First-principles data

| Formula | Symmetry | System | Theory | Remark | Result | expt. |
|---|---|---|---|---|---|---|
| GeSSe | - | sheet | DFT-PBE | - | average nearest-neighbor distance 2.495 Å; height difference Δz between the highest and lowest atoms 2.907 Å; unit cell dimension a 3.541 Å; average Ge-site bond length (6 nearest neighbors) 2.509 Å | - |
| rock-salt CsCl | #225 | - | DFT-PBEsol | - | static dielectric constant κ 6.0 | CsCl (Pm-3m): static permittivity = 7.2 (table mostly at 300 K) |
| CsPbI3 | #140 | +3.6% uniaxial strain parallel to [100] | PBE+D3 | - | calculated electronic band gap 1.45 eV | - |
| AgYO2 | #194 | biaxial ε∥ = -1%, (11-20) plane | DFT-PBEsol | without LO-TO splitting | highest Γ-point phonon frequency 670 cm⁻¹ | - |
| FeRu | #123 | +1% uniaxial strain parallel to [100] | DFT-PBEsol | doubtful | volume 11.8 Å^3/atom | - |
| PbCd2SSe2 | #164 | biaxial ε∥ = +3.6%, (0001) plane | WC | - | softest optical mode frequency at q = 0 (negative if unstable) 31.41 cm⁻¹ | - |
| ScSb3SeTe5 | #6 | - | DFT (LDA) | - | formation energy -0.43 eV/atom | - |
| In5AlP6 | P-4m2 | - | DFT-PBEsol | doubtful | static dielectric constant κ 13.8 | - |
| LiTaO3 | #167 | - | HSE06@PBE | - | calculated electronic band gap 5.30 eV | LiTaO3 (R3c): band gap = 4.8 eV (powder, UV-vis diffuse reflectance) |
| SiGe2N4 | #11 | biaxial ε∥ = +0.5%, (001) plane | DFT (r2SCAN) | - | total energy per atom referenced to zero strain 0.634 meV per atom; mean in-plane normal stress in the tension-positive convention 2.045 GPa | - |
| PbSiGe2 | #156 | - | DFT-PBE | - | average DOS within approximately ±0.2 eV of the Fermi level 0.144 states/eV per atom | - |
| Cr2Nb4Si5 | #72 | - | DFT-PBE | - | formation energy -0.52 eV/atom | - |
| Sn3C2Ge | P3m1 | at 6 GPa | DFT-PBEsol | - | average DOS within approximately ±0.4 eV of the Fermi level 0.189 states/eV per atom | - |
| ZnSiN2 | #160 | - | DFT (r2SCAN) | - | reciprocal of the direction-averaged inverse hole effective mass 0.636 m₀ | - |
| Pb2ZrRuO6 | #123 | - | LAK | doubtful | largest atomic spin magnetic moment 1.568 Bohr magnetons | - |
| SrCuOS | #47 | - | DFT-PBE | - | density 4.473 g/cc; average nearest-neighbor distance 2.346 Å; unit cell dimension a 3.906 Å; b lattice parameter 4.276 Å; cell parameter along the c axis 4.427 Å; average Sr-site bond length (8 nearest neighbors) 2.924 Å | - |